Simulation summary

Compound  Symmetry  Case  Functional  Remark  Average volume per atom [Å^3/atom]  expt.
rhombohedral BaTiO3  -  -1% [0001] uniaxial strain  rigid-ion Morse (force field)  doubtful  13  unstrained BaTiO3 (R3m): volume 12.85 Å³/atom (diffraction)
Al5PAs4  I-4, no. 82  (001)-plane biaxial strain: -4.5%  PET-OMat-S+D3(BJ) (machine-learned potential)  -  21  -
gallium aluminum antimonide (GaAlSb2)  Cm, no. 8  -  PET-MAD-S 1.6 (machine-learned potential)  -  29  -
SnSi5C6  P3m1, no. 156  (10-10)-plane biaxial strain: -1.5%  r2SCAN  -  11  -
Hf2Au  I4/mmm  -1.5% biaxial strain in the (001) plane  PET-MAD-S 1.6 (machine-learned potential)  -  20  unstrained Hf2Au (I4/mmm): volume 20.19 Å³/atom (diffraction)
WTaCN  Pm, no. 6  (001)-plane biaxial strain: +3%  r2SCAN  -  11  -
ScInSi2O7  C2, no. 5  -  PBEsol  -  12  -
SnSi3O8  Cmmm, no. 65  -  LDA  -  9  -
AlB5N6  Cm, no. 8  8 GPa  LDA  -  6  -
ZrTi2Zn2Sn2  Fmmm  -  LDA  -  17  -
Zr4Mo2BN  P-3m1, no. 164  -  PBE  -  16  -
platinum nickel germanide (Pt2NiGe2)  Amm2, no. 38  2.5 GPa  PET-OMAD-S (machine-learned potential)  -  15  -